Calculated properties

ordered Mg0.25Zn0.75O [P3m1, No. 156]
functional: DFT-LDA
calculated E_gap: 1.21 eV
experiment: Mg0.25Zn0.75O (alloy, wurtzite, P63mc): band gap 3.8 eV (film, 300 K, optical absorption)

ordered SnS0.5Te0.5 [Pm, No. 6]
functional: HSEsol
calculated E_gap: 0.00 eV

Pb2ScTaS6 [C2/m, No. 12], +1% uniaxial strain parallel to [100]
functional: hybrid DFT (HSE06)
calculated E_gap: 1.25 eV

GaSc3O6 [R3], +1% biaxial strain in the (0001) plane, other dimensions held
functional: GW (G0W0@PBE)
calculated E_gap: 6.30 eV

WSn3Te8 [P-6m2, No. 187]
functional: rVV10
calculated E_gap: 0.00 eV

Cs2ZrWCl6 [P-3m1, No. 164]
functional: HSE06@PBE
calculated E_gap: 0.88 eV

low cristobalite (SiO2), -0.5% uniaxial strain parallel to [001]
functional: HSE06@PBE
calculated E_gap: 7.33 eV
experiment: unstrained SiO2 (phase not stated): band gap 9.0 eV (300 K)

VSnS3Se [P3m1], +2.4% shear strain between [11-20] and [1-100]
functional: DFT (r2SCAN)
calculated E_gap: 0.00 eV

Ag2ClBr [Imma]
functional: HSE06@PBE
calculated E_gap: 1.96 eV

cubic perovskite BaZrO3, relaxed at 8 GPa from Pm-3m
functional: HSE06@PBE
calculated E_gap: 5.14 eV
experiment: BaZrO3 (Pm-3m) at ambient pressure: band gap 4.97 eV (powder, 295 K, diffuse reflectance)

MnFe6Pt2Pd [P4mm]
functional: DFT (PBE)
calculated E_gap: 0.00 eV

Si4CGe3 [Amm2, No. 38], +1.5% uniaxial strain parallel to [100]
functional: vdW-DF-cx
calculated E_gap: 0.00 eV

AgSi2 [I4/mcm, No. 140]
functional: DFT (PBEsol)
calculated E_gap: 0.00 eV

ordered PbS0.2Se0.8 [I4/mmm, No. 139]
functional: DFT (PBEsol)
calculated E_gap: 0.16 eV

RbAuC2N2 [R-3, No. 148], under biaxial strain of +0.8% in the (0001) plane
functional: HSE06@PBE
calculated E_gap: 4.30 eV

alpha-TiO [C2/m, No. 12], under biaxial strain of +2% in the (001) plane
functional: DFT-LDA
calculated E_gap: 0.00 eV